First-principles data

InBPAs (P3m1) was studied in PBEsol, where its volume equals 19.0 Å³/atom.

ordered Hf0.75Zr0.25N (Pm-3m) was studied in r²SCAN (remark: doubtful: two programs disagree under PBEsol), where its volume equals 11.6 Å³/atom.

sodium thioarsenate (Na3AsS4) (P-42_1c) was studied in PET-OMat-S+D3(BJ) (machine-learned potential), where its volume equals 20.9 Å³/atom.

Hf3Mo2WN6 (P-62m) was studied in PBEsol, where its volume equals 10.6 Å³/atom.

Within PBEsol, Br4Cl2Rb2Sn (I4/mmm) is found to have a volume of 31.8 Å³/atom.

AlGaIn4N10Y4 (P2/m) was studied in PBEsol, where its volume equals 12.5 Å³/atom.

Within r²SCAN+D3(BJ), zinc-blende cadmium selenide (F-43m) is found to have a volume of 28.4 Å³/atom. Experimentally, CdSe (P63mc) has a volume of 28.05 Å³/atom (diffraction).

thortveitite-type indium germanate was studied in PET-OMAD-S (machine-learned potential), where its volume equals 13.0 Å³/atom. In experiments on it, the volume is 12.54 Å³/atom (diffraction).

Within rev-vdW-DF2, ordered PtGe0.5Si0.5 (Pmc2_1) is found to have a volume of 16.2 Å³/atom.

chalcopyrite N2NaP was studied in PBEsol, where its volume equals 10.8 Å³/atom. Experiment gives it a volume of 10.78 Å³/atom (diffraction).

Within SevenNet-l3i5 (machine-learned potential), HfNZr (Pmn2_1) is found to have a volume of 16.0 Å³/atom.

Within SevenNet-0+D3(BJ) (machine-learned potential), LiNbO3-type lithium tantalate is found to have a volume of 10.6 Å³/atom. When LiTaO3 (R3c) is measured, the volume is 10.57 Å³/atom (293 K, diffraction).

Within PBEsol, ordered Cd0.5Hg0.5S (Pca2_1) is found to have a volume of 25.2 Å³/atom.

tellurium dioxide (TeO2) (P2_12_12_1) was studied in MACE-MPA-0 (machine-learned potential), where its volume equals 17.0 Å³/atom. In experiments on it, the volume is 15.23 Å³/atom (diffraction).

Bi3SbY4 (Pm-3m) was studied in MACE-MPA-0 (machine-learned potential), where its volume equals 31.5 Å³/atom.

MoSTe (R3m) was studied in LDA, where its volume equals 19.8 Å³/atom.

Within PBE+D3(BJ), Mg5O6Zn (P-4m2) is found to have a volume of 14.6 Å³/atom.

BiSi2NbO8 (I-4m2) was studied in MACE-MPA-0+D3(BJ) (machine-learned potential), where its volume equals 11.8 Å³/atom.

Al2As3In3P2 (Cm) was studied in PET-OMAD-S (machine-learned potential), where its volume equals 24.9 Å³/atom.

Within PBEsol, cubic Heusler Mn3Ge (Fm-3m) (remark: doubtful) is found to have a volume of 11.5 Å³/atom.

TaSe2 (P63/mmc) was studied in optB88-vdW, where its volume equals 22.8 Å³/atom. In experiments on it, the volume is 21.58 Å³/atom (diffraction).

Within GFN1-xTB (tight binding), AlBGa2P4 (Cm) is found to have a volume of 19.5 Å³/atom.

Within PBE, zinc-blende CdTe (F-43m) is found to have a volume of 35.9 Å³/atom. When it is measured, the volume is 34.01 Å³/atom (diffraction).

3R-molybdenum disulfide (R3m) was studied in MACE-MPA-0+D3(BJ) (machine-learned potential), where its volume equals 17.5 Å³/atom. As measured, it has a volume of 17.73 Å³/atom (diffraction).

Within PBEsol, Al2GaInSSe5 (Pm) is found to have a volume of 25.3 Å³/atom.

Cl3F12I (Cm) was studied in PET-MAD-S 1.6+D3(BJ) (machine-learned potential), where its volume equals 15.2 Å³/atom.

Within PBEsol, Ge2Sb (P2) is found to have a volume of 21.6 Å³/atom.

BiS3Sb (C2/m) was studied in PET-OMat-S+D3(BJ) (machine-learned potential), where its volume equals 24.4 Å³/atom.

HfO8TiV2 (Pm) was studied in PBE, where its volume equals 17.3 Å³/atom.

CdS4SeZn4 (R3m) was studied in PBE, where its volume equals 21.9 Å³/atom.

Within vdW-DF-C09, β-cesium chloride is found to have a volume of 40.0 Å³/atom. Experimentally, it has a volume of 43.24 Å³/atom (diffraction).

Within PBEsol, N8Nb4Ta3V (Cm) is found to have a volume of 10.4 Å³/atom.